Calculated properties

Calculations on KSrB12 [Fm-3m] with r2SCAN yield a volume per atom of 11 A^3/atom.
Calculations on BaSr3Cu [Pm-3m] with r2SCAN yield a volume per atom of 48 A^3/atom.
With r2SCAN, we obtain for Zr2Ge [Pnma] a volume per atom of 20 A^3/atom.
With r2SCAN, we obtain for LaMgGa6 [Pmm2] a volume per atom of 20 A^3/atom.
Experimentally, Cu3Se2 (P-421m) has a volume of 17.54 Å³/atom (diffraction). With r2SCAN, we obtain for Cu3Se2 [R3m] a volume per atom of 18 A^3/atom.
With r2SCAN, we obtain for Zr2Co2Ir2ZnIn [P-4m2] a volume per atom of 16 A^3/atom.
Calculations on CrWO4 [Pc] with r2SCAN+U yield a volume per atom of 11 A^3/atom.
Calculations on RaHfSi3O9 [P-6c2] with r2SCAN yield a volume per atom of 15 A^3/atom.